## Mg$_2$Hg$_3$Zn$_2$Te$_7$ (P1, No. 1), Ga$_{Zn}$ (site 1 of 2), 1/4 substitution
mBEEF results
computed widest gap near the Fermi level: 0.495 eV
computed gap between filled and empty levels: 0.000 eV

## CaOF (C2/m, No. 12), N$_{O}$, 1/8 substitution
hybrid DFT (HSE06) results
computed widest gap near the Fermi level: 2.527 eV
computed gap between filled and empty levels: 2.527 eV
net spin moment of the cell: 1 μB
largest spin moment on one atom: 0.380 μB

## Mg$_2$ZrTiN$_4$ (P2/m, No. 10)
DFT (LDA) results
computed widest gap near the Fermi level: 0.493 eV
computed gap between filled and empty levels: 0.493 eV

## double perovskite strontium aluminum niobate, Ir$_{Al}$, 1/4 substitution
DD-RSH-CAM results
computed widest gap near the Fermi level: 4.656 eV
computed gap between filled and empty levels: 4.656 eV

## Na$_2$GeSe$_3$ (P2$_1$/c, No. 14)
r2SCAN+D3(BJ) results
computed widest gap near the Fermi level: 2.193 eV
computed gap between filled and empty levels: 2.193 eV
lab value: band gap 2.6 eV (absorption edge in optical transmission)

## Ga$_7$Te$_{10}$ (R32, No. 155), tellurium-site vanadium (site 4 of 5), 1/20 substitution
hybrid DFT (HSE06) results
computed widest gap near the Fermi level: 0.830 eV
computed gap between filled and empty levels: 0.830 eV
net spin moment of the cell: 3 μB
largest spin moment on one atom: 2.584 μB

## SiWO$_5$ (C2/c, No. 15), silicon-site vanadium, 1/4 substitution
RS-DDH results
remark: doubtful: the moment doesn't fit the electron count, so bands are partly filled on this k-mesh
computed widest gap near the Fermi level: 3.201 eV
computed gap between filled and empty levels: 0.000 eV
net spin moment of the cell: 0.500 μB
largest spin moment on one atom: 0.148 μB

## Na$_2$H$_6$N$_4$C$_4$O$_5$F (Cm, No. 8), pair arrangement: intermediate
HISS results
computed widest gap near the Fermi level: 3.533 eV
computed gap between filled and empty levels: 3.533 eV

## LaIn$_2$BiSe$_4$ (P2/m, No. 10)
hybrid DFT (HSE06) results
computed widest gap near the Fermi level: 0.390 eV
computed gap between filled and empty levels: 0.390 eV

## Al$_2$GeSe (I$\bar{4}$2d, No. 122), S$_{Se}$, 1/10 substitution
hybrid DFT (HSE06) results
computed widest gap near the Fermi level: 1.810 eV
computed gap between filled and empty levels: 1.810 eV

## Ga5Al3P5As3 (Pm), Si substituting for P (site 5 of 5), 1 in 10
BEEF-vdW results
computed widest gap near the Fermi level: 0.369 eV
computed gap between filled and empty levels: 0.000 eV

## rutile germanium oxide (P4$_2$/mnm, No. 136), Li$_{Ge}$, 1/8 substitution
hybrid DFT (HSE06) results
computed widest gap near the Fermi level: 2.149 eV
computed gap between filled and empty levels: 0.000 eV
net spin moment of the cell: 3 μB
largest spin moment on one atom: 0.567 μB
lab value: undoped GeO2 (rutile, P42/mnm): band gap 4.68 eV (10 K, optical absorption)

## potassium metatitanate (Cmcm, No. 63)
hybrid DFT (HSE06) results
computed widest gap near the Fermi level: 5.278 eV
computed gap between filled and empty levels: 5.278 eV

## SnSiTe$_3$ (P$\bar{1}$, No. 2)
DFT (r2SCAN) results
computed widest gap near the Fermi level: 0.207 eV
computed gap between filled and empty levels: 0.207 eV

## thallium(I) molybdate (C2, No. 5), molybdenum-site vanadium, 1/4 substitution
AM05 results
computed widest gap near the Fermi level: 2.349 eV
computed gap between filled and empty levels: 0.113 eV

## BaMgTe$_2$O$_7$ (Ama2, No. 40), La$_{Ba}$, 1/4 substitution
DFT (r2SCAN) results
remark: doubtful: a missing or small moment may come from starting with too little spin, or none
computed widest gap near the Fermi level: 2.041 eV
computed gap between filled and empty levels: 0.000 eV

## RbYTl$_2$Cl$_6$ (R3, No. 146)
MS1 results
computed widest gap near the Fermi level: 4.800 eV
computed gap between filled and empty levels: 4.800 eV

## Cd3Zn3SSe5 (P3m1), neutral Se vacancy (site 2 of 5), 36-atom cell
TM results
remark: doubtful
computed widest gap near the Fermi level: 0.894 eV

## double perovskite Ba$_2$InSbO$_6$, Hg$_{In}$, 1/4 substitution
DFT (r2SCAN) results
remark: doubtful
computed widest gap near the Fermi level: 1.290 eV

## PbSnSeTe (Pmm2)
LC-ωPBE+SOC results
computed widest gap near the Fermi level: 2.748 eV
computed gap between filled and empty levels: 2.748 eV

## PdTl2F6 (Fm-3m), Ge substituting for Tl, 1 in 8
DFT-PBEsol results
computed widest gap near the Fermi level: 0.885 eV
computed gap between filled and empty levels: 0.086 eV

## Sr$_4$IrO$_6$ (R$\bar{3}$c, No. 167)
DFT-PBEsol results
computed widest gap near the Fermi level: 2.196 eV
computed gap between filled and empty levels: 0.000 eV

## AgSeF5 (Cc), neutral Se-on-Ag antisite, 28-atom cell
hybrid DFT (HSE06) results
remark: doubtful
computed widest gap near the Fermi level: 2.804 eV

## R-Nb2O5 (C2/m), Se substituting for O (next to 3 Nb), 1 in 30
r2SCAN+rVV10 results
computed widest gap near the Fermi level: 2.049 eV
computed gap between filled and empty levels: 2.049 eV
lab value: undoped Nb2O5 (amorphous): band gap 3.4 eV

## AgInGeSe$_4$ (I$\bar{4}$, No. 82), neutral Vac$_{Ag}$, 35-atom simulation cell
hybrid DFT (HSE06) results
computed widest gap near the Fermi level: 1.905 eV
computed gap between filled and empty levels: 0.000 eV
lab value: undoped AgInGeSe4 (tetragonal): band gap 1.58 eV

## La$_4$MnOSe$_6$ (P6$_3$mc, No. 186)
hybrid DFT (HSE06) results
computed widest gap near the Fermi level: 2.716 eV
computed gap between filled and empty levels: 2.716 eV
largest spin moment on one atom: 4.480 μB

## Li$_4$NCl (C2/m, No. 12), Pb$_{Li}$ (6-fold site), ε$_{biaxial}$ = -1.5%, strain plane (10$\bar{1}$0) in the ordered-cell basis, doping level 1/16
DFT (r2SCAN) results
remark: doubtful
computed widest gap near the Fermi level: 0.660 eV

## TiO2-II (Pbcn), H substituting for O, 1 in 32
DD-RSH-CAM results
computed widest gap near the Fermi level: 3.302 eV
computed gap between filled and empty levels: 1.409 eV
net spin moment of the cell: 1 μB
largest spin moment on one atom: 0.648 μB
lab value: TiO2 (Pbcn): band gap 3.18 eV (powder, nanostructure, valence-loss EELS and UV-VIS diffuse reflectance)

## Zn$_4$S$_3$Te (Cm, No. 8), As$_{S}$ (site 5 of 6), 1/12 substitution
r2SCANh results
remark: doubtful: the k-mesh, or the interpolation on it, may be too coarse
computed widest gap near the Fermi level: 1.275 eV
net spin moment of the cell: 0.000 μB
largest spin moment on one atom: 0.000 μB

## kyanite (Al2SiO5) (P-1), Ru substituting for Al (site 1 of 4), 1 in 8
RS-DDH results
computed widest gap near the Fermi level: 4.349 eV
computed gap between filled and empty levels: 4.349 eV
net spin moment of the cell: 1 μB
largest spin moment on one atom: 0.722 μB
lab value: undoped Al2SiO5 (kyanite, P-1): band gap 9.4 eV (300 K, normal-incidence specular reflectance)

## Fe$_3$Al$_2$Si$_3$ (P$\bar{1}$, No. 2), Co$_{Al}$ (15-fold site), 1/8 substitution
B3PW91 results
remark: doubtful: the moment doesn't fit the electron count, so bands are partly filled on this k-mesh
computed widest gap near the Fermi level: 0.271 eV
computed gap between filled and empty levels: 0.000 eV
net spin moment of the cell: 2.25 μB
largest spin moment on one atom: 2.036 μB
lab value: undoped Fe3Al2Si3 (P-1): band gap 0.18 eV (polycrystal, Arrhenius plot of resistivity)

## strontium titanium oxide (R$\bar{3}$c, No. 167)
hybrid DFT (HSE06) results
computed widest gap near the Fermi level: 3.387 eV
computed gap between filled and empty levels: 3.387 eV
lab value: SrTiO3 (cubic perovskite, Pm-3m): band gap 3.25 eV